DFT results

At the MACE-MPA-0 (machine-learned potential) level, Au1 Ga1 Se1 Te1 [P4/mmm] (remark: without LO-TO splitting) shows a top optical phonon of 135 cm⁻¹.
According to GGA-PBE, willemite-II Si3N4 [I-43d] has an energy of formation of -0.91 eV per atom. Experimentally, Si3N4 (P63) has a formation enthalpy of -828 kJ/mol, or -1.226 eV/atom (powder, 298.15 K, fluorine combustion calorimetry).